Simulation summary

DFT (PBE) run on hexagonal NNi3 finished: density of states within about 0.2 eV of the Fermi energy = 0.598 states/eV per atom
DFT (PBEsol) run on B2 AgMg (Pm-3m, cubic), +0.8% biaxial strain in the (110) plane (remark: doubtful) finished: E_strained − E_unstrained = 1.002 meV atom⁻¹
DFT (PBE) run on rock-salt LaSe (Fm-3m) finished: density of states within about 0.2 eV of the Fermi energy = 0.614 states/eV per atom, Fermi velocity averaged over the Fermi surface = 6.754 10⁵ m/s
HSE06@PBE run on inverse perovskite BaF3Li, +3% uniaxial strain along [001], other dimensions held finished: calculated smallest direct gap = 8.671 eV [experiment: unstrained BaF3Li (Pm-3m): optical gap = 10.08 eV (single crystal, VUV absorption edge)]
PET-OMAD-S (machine-learned potential) run on sphalerite (SZn) finished: V/N = 19.2 Å^3/atom [experiment: volume = 20.51 Å³/atom (diffraction)]
DFT (PBEsol) run on CaAl2Si2-type As2BaMg2 finished: V/N = 26.4 Å^3/atom
r2SCAN+SOC run on tetragonal CsO2, +2% biaxial strain in the (110) plane finished: calculated band gap = 0.00 eV
PBEsol+D3(BJ) run on c-BN finished: calculated band gap = 4.32 eV [experiment: band gap = 6.0 eV (cubic, uncertainty 0.5 eV, X-ray emission spectra)]
GFN1-xTB (tight binding) run on cubic AlAs, -3% uniaxial strain along [110] finished: E_strained − E_unstrained = 5.113 meV atom⁻¹, uniaxial stress (+ tensile, − compressive) = -2.584 GPa
DFT (PBEsol) run on CsAu3Se2 (P-3m1) (remark: without LO-TO splitting) finished: ω_max(Γ) = 247 cm-1
DFT (r2SCAN) run on tetragonal C2NbTi (I41/amd, tetragonal) finished: C33 = 610.4 GPa, C44 = 199.8 GPa, νH = 0.198, isotropic aggregate VP = 9.550 km s⁻¹, transverse sound velocity vt of the polycrystalline aggregate = 5.859 km s⁻¹, Debye temperature (elastic) = 873.5 K
DFT (LDA) run on trigonal Mg2Sb2Sr (P-3m1, trigonal) finished: electron band mass = 0.29 m0
PET-OMAD-S (machine-learned potential) run on orthorhombic GeSr2 (Pnma, orthorhombic) finished: V/N = 32.3 Å^3/atom [experiment: volume = 33.67 Å³/atom (diffraction)]
PET-OMat-S (machine-learned potential) run on KAlSi (F-43m) finished: C11 = 86.14 GPa, C12 = 5.73 GPa, C44 = 0.12 GPa
DFT (PBE) run on zinc-blende CdTe (F-43m, cubic), at 3 GPa finished: hole conductivity effective mass (directional harmonic mean) = 0.159 m0 [experiment: CdTe (zincblende, F-43m) at ambient pressure: hole mass = 0.66 m_e]
DFT (PBE) run on OsO2 (P42/mnm) finished: density of states within about 0.2 eV of the Fermi energy = 0.463 states/eV per atom
DFT (PBEsol) run on trigonal Ga3Pt2 (P-3m1, trigonal) finished: V/N = 16.3 Å^3/atom [experiment: volume = 15.95 Å³/atom (diffraction)]
PET-MAD-S 1.6 (machine-learned potential) run on zinc-blende InP (F-43m, cubic) finished: V/N = 25.7 Å^3/atom [experiment: volume = 25.27 Å³/atom (diffraction)]
DFT (PBEsol) run on trigonal ordered ZnS0.5Se0.5 (P3m1, trigonal), -1.5% biaxial strain in the (0001) plane finished: calculated smallest direct gap = 1.455 eV
DFT (PBEsol) run on trigonal ordered ZnS0.5Te0.5 (P3m1, trigonal), +1% biaxial strain in the (0001) plane finished: (0001) out-of-plane strain = -0.565 %
DFT (PBEsol) run on NaCl-type SSr finished: calculated smallest direct gap = 2.760 eV [experiment: smallest direct gap = 4.83 eV (NaCl structure, 2 K, at X)]
DFT (PBEsol) run on rhombohedral KLaO2 (R-3m, rhombohedral) finished: E_f = -2.73 eV per atom
MACE-MPA-0 (machine-learned potential) run on tetragonal BaCu2Se2 (I4/mmm, tetragonal) finished: V/N = 22.4 Å^3/atom [experiment: volume = 21.52 Å³/atom (diffraction)]
DFT (LDA) run on ZrP (Fm-3m) finished: density of states within about 0.2 eV of the Fermi energy = 0.431 states/eV per atom, Fermi velocity averaged over the Fermi surface = 8.259 10⁵ m/s
PET-OMAD-S (machine-learned potential) run on trigonal ordered Cd0.5Zn0.5S (P3m1, trigonal) finished: V/N = 21.9 Å^3/atom
PET-OMAD-S (machine-learned potential) run on tetragonal CHfN2Zr2 (I4/mmm, tetragonal) finished: C44 = 114.8 GPa, νH = 0.242, isotropic aggregate VP = 6.832 km s⁻¹, transverse sound velocity vt of the polycrystalline aggregate = 3.983 km s⁻¹, Debye temperature (elastic) = 575.5 K
DFT (PBEsol) run on NaLiNb2O6 (R3) finished: arithmetic mean of the Voigt and Reuss shear moduli = 39.07 GPa, VRH Young's modulus = 101.6 GPa, maximum phonon frequency at Γ (simulation cell) = 781.8 cm-1, ΔH_mix relative to LiNbO3 (R-3) and NaNbO3 (R-3) = 9.122 meV atom⁻¹, νH = 0.300, isotropic aggregate VP = 5.603 km s⁻¹
PET-OMAD-S (machine-learned potential) run on B11 AgTi (P4/nmm, tetragonal) finished: V/N = 16.5 Å^3/atom [experiment: AgTi (P4/mmm): volume = 17.17 Å³/atom (diffraction)]
DFT (PBEsol) run on zinc-blende AsGa (remark: doubtful) finished: lattice thermal conductivity (κxx + κyy + κzz)/3 at room temperature with one isotope per element = 36.31 W m⁻¹ K⁻¹
DFT (r2SCAN) run on cubic Laves phase Mo2Zr finished: room-temperature resistivity = 13.1 micro-ohm cm
DFT (r2SCAN) run on rhombohedral COVW (R3m, rhombohedral) finished: density of states within about 0.2 eV of the Fermi energy = 0.469 states/eV per atom, Fermi velocity averaged over the Fermi surface = 4.437 10⁵ m/s, unscreened plasma energy averaged over polarisation directions = 5.113 eV, intraband plasma frequency ωp (E ∥ ab) = 6.163 eV, c-axis Drude plasma frequency = 1.571 eV, ρ0λ averaged over transport directions = 9.443 10⁻¹⁶ Ω m²
DFT (PBEsol) run on Al3PAs2 (I-4m2), on the lattice of Al3PSb2 finished: hole conductivity effective mass (directional harmonic mean) = 0.177 m0